DFT results

compound & space group & case & method & remark & result & expt. \\
\hline
monoclinic ordered AlP0.8As0.2 & Cm & neutral aluminum-site vacancy (next to 1 As and 3 P), 30-atom host supercell & PBE & doubtful: the moment doesn't fit the electron count, so bands are partly filled on this k-mesh & total spin magnetic moment of the cell 2.625 μ_B; largest local magnetic moment (spin contribution) 0.225 μ_B & - \\
InNbO4 & P2/c & - & PBE0@PBE & - & calculated bandgap energy 5.66 eV & - \\
In4PAs3 & P-4m2 & Cd substituting for In (next to 2 As and 2 P), 1 in 16 & PBEsol & - & lattice constant a 4.252 Å; unit-cell edge length c 12.13 Å; ⟨d⟩ from the doped site to its 4 NNs 2.586 Å; relative change in mean atomic volume -0.405 % & - \\
trigonal Sn2CuPt & P-3m1 & (10-10) slab, slab thickness = 10.6 Å & PBE & - & density of states within about 0.2 eV of the Fermi energy 0.473 states/eV per atom & - \\
silicon & - & - & LDA & - & mean atomic volume 19.6 A^3/atom & volume = 20.02 Å³/atom (300 K, diffraction) \\
reidite (zirconium orthosilicate) & - & neutral silicon-on-zirconium antisite, 24-atom host supercell & HSE06@PBE & - & calculated largest Eg near the Fermi energy 4.902 eV; calculated electronic gap between occupied and empty levels 4.902 eV & undoped ZrSiO4 (amorphous): band gap = 6.0 eV \\
3C-SiC & F-43m & - & PBE & - & bulk modulus B0 214 GPa & bulk modulus = 210 GPa (cubic, 293 K, polycrystal average from single-crystal data) \\
monoclinic ordered Ge2.5Si0.5N4 & Pm & substitutional sulfur impurity at the nitrogen site (site 2 of 8), substitution level 1/16 & revPBE+D3(BJ) & doubtful: it includes the strain energy of another functional's geometry & substitution energy E_sub 2.67 eV & - \\
orthorhombic AlIn2As2Sb & Imm2 & (100) slab, slab thickness = 8.7 Å & r2SCAN & - & mean NN distance 2.576 Å; geometric slab thickness excluding atomic radii 7.096 Å; min. internuclear distance 2.429 Å & - \\
hexagonal W2TaN3 & P-6m2 & neutral tungsten-site vacancy, 24-atom host supercell & PBE & - & density of states within about 0.4 eV of the Fermi energy 0.245 states/eV per atom & - \\
LiAuI4 & P21/c & sheet, 2 layers & HSE06@PBE & - & calculated bandgap energy 1.26 eV & - \\
monoclinic ordered Si0.875Ge0.125 & Cm & - & PBEsol & - & calculated largest Eg near the Fermi energy 0.253 eV; calculated electronic gap between occupied and empty levels 0.253 eV & - \\
FeMoSi2 & P21 & (001) surface, 14.0 Å film & PBE & - & net magnetization 0.33 μB per atom & - \\
FeB & Pnma & (001) surface, 7.9 Å film & PBEsol & - & mean NN distance 1.904 Å; geometric slab thickness excluding atomic radii 6.922 Å; min. internuclear distance 1.675 Å & - \\
Zr2CS MAX phase & P63/mmc & neutral S vacancy, 32-atom cell & rev-vdW-DF2 & doubtful & density of states within about 0.4 eV of the Fermi energy 0.265 states/eV per atom & - \\
ZrTa3C4 & P21/m & (010) surface, 6.4 Å film & r2SCAN & - & calculated bandgap energy 0.00 eV & - \\
hexagonal Mo3Nb2HfN6 & P-6m2 & substitutional carbon impurity at the nitrogen site (site 1 of 3), 16.7% C substitution & r2SCAN & - & lattice constant a 2.955 Å; unit-cell edge length c 16.70 Å; ⟨d⟩ from the doped site to its 6 NNs 2.181 Å; relative change in mean atomic volume 0.314 % & - \\
orthorhombic HfMgCaGe2 & Cmmm & - & PBEsol & - & density of states within about 0.4 eV of the Fermi energy 0.345 states/eV per atom & - \\
PbO & Pmn21 & sheet, 4 layers & PBE+D3(BJ) & - & calculated bandgap energy 1.85 eV & bulk PbO (tetragonal alpha-PbO (litharge), P4/nmm): band gap = 1.8 eV (single crystal, reflectivity) \\
orthorhombic ordered Hf0.25Zr0.5Ti0.25O2 & C222 & - & PBEsol+U & doubtful: it includes the strain energy of another functional's geometry & energy of mixing ΔE_mix (reference states: HfTi3O8 and HfZr3O8, both in space group C222) 9.051 meV atom⁻¹ & - \\
hafnia & - & thin film exposing the (100) face, ca. 10 Å thick & r²SCAN+rVV10 & - & ionization potential (IP) 8.09 eV & - \\
cubic Ni3MgK4F12 & Im-3m & - & PBEsol & not the ground state & ΔEf -2.42 eV per atom & - \\
monoclinic Si2CGe & Cm & (010) slab, slab thickness = 8.5 Å & PBEsol & doubtful: the gap is so narrow that the bands may be crossed or inverted & calculated bandgap energy 0.06 eV & - \\
rutile germania & - & neutral interstitial oxygen, -2% biaxial (001) strain, 24-atom supercell, Ge-rich conditions & PBEsol & doubtful: it includes the strain energy of another functional's geometry & defect formation enthalpy ΔHf 6.10 eV & - \\